Calculated properties

tetragonal GaLiO2 [I4_1/amd], (001)-oriented surface, 6.4 Å thick film by hybrid DFT (HSE06) => calculated minimum vertical band gap 3.553 eV [experiment: bulk GaLiO2 (Pna21): band gap 5.6 eV (powder, optical band gap)]
Zr3N4 [Fd-3m] by PET-MAD-S 1.6 (machine-learned potential) => formation energy per atom -1.85 eV atom⁻¹
HfZr3O8 [C222] by DFT (PBEsol) (remark: doubtful) => reciprocal of the direction-averaged inverse hole effective mass 1.155 m0
CdZnO2 [P3m1], neutral Cd-on-Zn antisite (site 2 of 2), 32-atom cell, from the pure elements by MACE-MPA-0 (machine-learned potential) => E_form 0.78 eV
rhombohedral SbScSeTe2 [R3m], free-standing 2D crystal, 1-layer slab by LAK (remark: doubtful: it includes the strain energy of another functional's geometry) => formation energy per atom -0.63 eV atom⁻¹
beta-HgS [F-43m], (110) surface, 4.2 Å film by LAK (remark: doubtful: it includes the strain energy of another functional's geometry) => E_surf 0.21 J m⁻²
O2Ti(B), (100)-oriented surface, 5.9 Å thick film by SevenNet-l3i5 (machine-learned potential) => E_surf 0.36 J m⁻² [experiment: TiO2 (rutile, P42/mnm): mean surface energy 2.2 J/m² (anhydrous surface)]
monoclinic Cs2MnTe2 [C2/c], barium-for-cesium substitution (Ba_Cs), 1 in every 12 substituted by PBE+U (remark: doubtful: the moment doesn't fit the electron count, so bands are partly filled on this k-mesh) => calculated widest DOS gap near the Fermi level EF 2.242 eV, calculated ε(lowest unoccupied) − ε(highest occupied) 0.000 eV